Calculated properties

Formula  Space group  Case  Functional  Remark  VBM depth below vacuum [eV]  measured
(11-20) CdZnS<sub>2</sub> surface  P3m1, #156  7.9 Å thick film  MS2  -  6.30  -
SnSiO4  Cmmm  (010) surface, 9.7 Å film  DFT (PBEsol)  -  7.04  -
(0 1 0) zirconium titanate surface  P2<sub>1</sub>/m, #11  3.8 Å thick film  AM05  -  7.38  -
(11-20) MgZnO<sub>2</sub> surface  R-3m, #166  4.6 Å thick film  DFT (PBE)  -  4.35  -
wurtzite MgSe  P63mc  (11-20) surface, 8.4 Å film  DFT (PBEsol)  -  6.36  -
Sn<sub>3</sub>SSe<sub>5</sub>  -  Vac<sub>Se</sub>[0] (site 2 of 5) in a sheet, calculated in a cell of 27 atoms  PBE+D3(BJ)  doubtful  4.86  -
(1 0 0) In<sub>5</sub>P<sub>4</sub>As surface  Imm2, #44  6.4 Å thick film  HSE06@PBE  -  5.54  -
(0 1 0) Cd<sub>2</sub>ZnS<sub>2</sub>Se surface  Imm2, #44  6.1 Å thick film  HSE06@PBE  -  6.15  -
CdCl2-type nickel diiodide  R-3m, #166  nanosheet, layer count 2  PBE+D3(BJ)  not the ground state  5.09  -
(11-20) Ga<sub>5</sub>P<sub>3</sub>As<sub>2</sub> surface  R3m, #160  3.9 Å thick film  revTPSS  -  5.42  -
HfTiC2  R-3m  (10-10) surface, 3.7 Å film  r2SCAN meta-GGA  -  3.96  -
β-GaS  P63/mmc  sheet, 2 layers  r2SCAN+D3(BJ)  -  6.22  GaS (P63/mmc): ionisation energy = 6.5 eV (ultraviolet photoemission in ultrahigh vacuum)